Na₂CO₃ (Cc, No. 9) by DFT-r2SCAN -> total (electronic + ionic) dielectric constant 6.5; vs expt.: Na2CO3 (C2/m): static permittivity 8.4 (298 K, at 60 MHz)
CsBr4Cl (P21/m) by r²SCAN+rVV10 with independent particles and HSE06's gap, at long wavelengths -> independent-particle birefringence Δn in the long-wavelength limit 0.676, static refractive index in the independent-particle approximation 2.07
PbHg₂S₃ (C2, No. 5) by r²SCAN with spin-orbit coupling -> valley splitting at the valence band maximum (r2SCAN) 9 meV
InAlSb₂ (P4̄m2, No. 115) by DFT-HSE06 -> theoretical E_gap 1.26 eV
ScAl(PO₄)₂ (I4̄m2, No. 119) by DFT-HSE06 -> theoretical E_gap 6.95 eV
cerussite (PbCO₃) (Pnma, No. 62) by DFT-r2SCAN -> ρ_calc 6.58 g/cm^3, energy relative to the most stable decomposition products -75 meV per atom, cohesive energy per atom 5.28 eV/atom; vs expt.: density 6.4 g/cm³ (cerussite), cohesive energy 2358.3 kJ/mol, or 4.8884 eV per atom (298.15 K, atomisation enthalpy at 298 K)
Li4TiAl2 (I4/mmm) by DFT-PBEsol -> logarithmically averaged phonon energy ħω_log 22.8 meV, λ × mean-squared phonon energy 253 meV²
Ca2ScNbO6 (C2/m) by DFT-r2SCAN -> total (electronic + ionic) dielectric constant 59.0
Sr₂AcN₂ (P3̄m1, No. 164) by r²SCAN+rVV10 -> mean atomic volume 26.2 Å³ per atom
Rb₂Cd₃O₄ (C2/c, No. 15) by DFT-r2SCAN -> mean atomic volume 18.8 Å³ per atom
Li₂CuGe₂ (I4₁/amd, No. 141) by phonons alone in PBEsol, at 300 K -> electron mean free path λ (300 K) 12.9 nm
KLiP₂O₆ (Fdd2, No. 43) by a learned potential, on a structure that the potential relaxed and DFT didn't -> equilibrium volume V0 from ML force field relaxation only (no DFT relaxation) 14.11 Å³ per atom, formation energy from a machine-learning potential on its own relaxed structure without DFT relaxation -2.470 eV/atom, MLIP energy above competing phases (MLIP-relaxed structure, no DFT relaxation) 120 meV per atom; vs expt.: KLiP2O6 (P21/c): volume 13.83 Å³/atom (diffraction)